{"compound": "V5Cr3", "space_group": "R32", "method": "HISS", "remark": "doubtful: it relaxed to a cell whose proportions differ from the given one's by over 8%", "cell volume per atom [Å³ per atom]": 12.4}
{"compound": "CaTiF6 (calcium hexafluorotitanate)", "space_group": "#225", "method": "DFT-PBEsol", "cell volume per atom [Å³ per atom]": 17.4, "lab value": "CaTiF6 (R-3m): volume = 16.99 Å³/atom (diffraction)"}
{"compound": "NaHClBr", "space_group": "#8", "system": "(100) in-plane biaxial strain of +0.75%", "method": "r²SCAN+D3(BJ)", "cell volume per atom [Å³ per atom]": 24.5}
{"compound": "CdY2O4", "space_group": "#63", "method": "MACE-MPA-0 (machine-learned potential)", "cell volume per atom [Å³ per atom]": 14.4}
{"compound": "LaScO3", "space_group": "R-3", "method": "DFT-PBEsol", "cell volume per atom [Å³ per atom]": 14.1, "lab value": "LaScO3 (Pnma): volume = 13.31 Å³/atom (diffraction)"}
{"compound": "BeIn2SnAs2P2", "space_group": "#5", "system": "under 2 GPa pressure", "method": "DFT (LDA)", "cell volume per atom [Å³ per atom]": 22.4}
{"compound": "PN2Cl5", "space_group": "#1", "method": "rev-vdW-DF2", "cell volume per atom [Å³ per atom]": 26.1}
{"compound": "Mg3Cu6AlGa2", "space_group": "#12", "method": "DFT-HSE06", "cell volume per atom [Å³ per atom]": 14.3}
{"compound": "AlPt2Ga", "space_group": "I4/mmm", "method": "DFT-PBEsol", "cell volume per atom [Å³ per atom]": 14.5}
{"compound": "NiPd5", "space_group": "#65", "method": "EAM (force field)", "cell volume per atom [Å³ per atom]": 14.2}
{"compound": "ordered In0.2Ga0.6Al0.2As0.4Sb0.6", "space_group": "#8", "system": "under 6 GPa pressure", "method": "DFT-HSE06", "cell volume per atom [Å³ per atom]": 25.2}
{"compound": "YAu2Sn", "space_group": "#139", "method": "r²SCAN-L", "cell volume per atom [Å³ per atom]": 21.8}